Computed values

monoclinic silicon(IV) fluoride in C2/c, No. 15, +1% biaxial strain in the (001) plane | vdW-DF-C09 | theoretical E$_{g}$ 7.5 eV
WCoNi2Ge2 in P4mm, on the lattice of WPdNi2Ge2 | HISS | theoretical E$_{g}$ 0.0 eV
monoclinic AlGaNSb in Cm, No. 8, Cm order with 50% unlike pairs | HSE06 (remark: doubtful: a label or description may not fit the structure that was computed) | theoretical E$_{g}$ 0.0 eV
Hf4C2GeZn in P-6m2 | r2SCAN | theoretical E$_{g}$ 0.0 eV
cubic V$_{6}$NiP (vanadium nickel phosphide) in Pm-3, No. 200 | r2SCAN+rVV10 | theoretical E$_{g}$ 0.0 eV
trigonal ScTiHfN (scandium titanium hafnium nitride) in P-3m1, No. 164 | r2SCAN | theoretical E$_{g}$ 0.0 eV
rhombohedral Ge$_{3}$Si$_{3}$N$_{8}$ in R3, No. 146, -0.75% biaxial strain in the (0001) plane | DD-r2SCANH | theoretical E$_{g}$ 5.3 eV
cubic magnesium methanide in Fm-3m, No. 225, -0.75% biaxial strain in the (001) plane | PBEsol+D3(BJ) | theoretical E$_{g}$ 0.7 eV
InGa4As3P2 in R3m | SOGGA | theoretical E$_{g}$ 0.2 eV
orthorhombic Sr$_{4}$SSe$_{3}$ in Cmmm, No. 65, on the lattice of Ba4SSe3 | HSE06 | theoretical E$_{g}$ 3.2 eV
tetragonal SRO327 in I4/mmm, No. 139, +2% biaxial strain in the (110) plane, other dimensions held | HSE06 | theoretical E$_{g}$ 0.0 eV
IrSb2 in Fm-3m | PBEsol | theoretical E$_{g}$ 0.0 eV; vs measured: IrSb2 (P21/c): band gap = 0.98 eV (polycrystal, from high-temperature transport measurements)
trigonal ZrNb$_{2}$SeTe$_{5}$ in P3m1, No. 156, -1.2% biaxial strain in the (0001) plane | vdW-DF-cx | theoretical E$_{g}$ 0.0 eV
HgZn4S2Te3 in Cm, -0.75% biaxial strain in the (001) plane | HSE06 | theoretical E$_{g}$ 1.5 eV
trigonal TiSnZrS$_{6}$ (titanium tin zirconium sulfide) in P-31c, No. 163, on the lattice of TiSnPtS6 | HSE06 | theoretical E$_{g}$ 1.2 eV
CsSbN2 in Fd-3m, at 2 GPa | evGW0@r2SCAN | theoretical E$_{g}$ 2.0 eV
AlBN2 in P21/m | v2-sregTM | theoretical E$_{g}$ 0.0 eV
cubic Sc$_{3}$AlO (scandium aluminum oxide) in Pm-3m, No. 221 | HSE03 | theoretical E$_{g}$ 0.0 eV
trigonal intermetallic CuAgNiSn$_{2}$ in P3m1, No. 156 | r2SCAN | theoretical E$_{g}$ 0.0 eV
orthorhombic Zn$_{4}$PbS$_{3}$Se$_{2}$ in Imm2, No. 44 | r2SCAN+SOC | theoretical E$_{g}$ 1.2 eV
orthorhombic FeSbP in Pmn2$_{1}$, No. 31 | rSCAN | theoretical E$_{g}$ 0.0 eV
trigonal Pb$_{3}$Ge$_{3}$S$_{2}$Se$_{4}$ in P-3m1, No. 164 | HSE12s | theoretical E$_{g}$ 0.3 eV
hexagonal intermetallic Pd$_{3}$Ni$_{13}$ in P-6m2, No. 187, at 5 GPa | HSE06 | theoretical E$_{g}$ 0.0 eV
monoclinic Si$_{3}$GeC$_{6}$ in Cm, No. 8, -2.4% uniaxial strain along [100] | HSE06 | theoretical E$_{g}$ 1.2 eV
trigonal AlIn$_{3}$NP$_{3}$ in P3m1, No. 156 | HSE06 | theoretical E$_{g}$ 0.0 eV
monoclinic digallium tetrabromide in Cm, No. 8 | HSE06 | theoretical E$_{g}$ 3.8 eV
BaAgPSe4 in I-4 | HSE06 | theoretical E$_{g}$ 2.7 eV
monoclinic Ti$_{2}$Hf$_{2}$O$_{7}$ (titanium hafnium oxide) in C2/m, No. 12 | HSE06 | theoretical E$_{g}$ 2.5 eV
Ag2Al2S2TeSe in P1, P1 order with 58% unlike pairs | r2SCAN0 | theoretical E$_{g}$ 2.1 eV
Mn2AlB2 MAB phase in Cmmm, +1.2% biaxial strain in the (100) plane | PBEsol+DMFT | theoretical E$_{g}$ 0.0 eV; vs measured: unstrained Mn2AlB2 (Cmmm): band gap = 0 eV (metallic, no gap)
1T'-tantalum(IV) telluride | rev-vdW-DF2 | theoretical E$_{g}$ 0.0 eV; vs measured: band gap = 0 eV (metallic, no gap)
C4H6Cl10Si4 in P-1, at 4 GPa | HSE06+D3(BJ) | theoretical E$_{g}$ 6.2 eV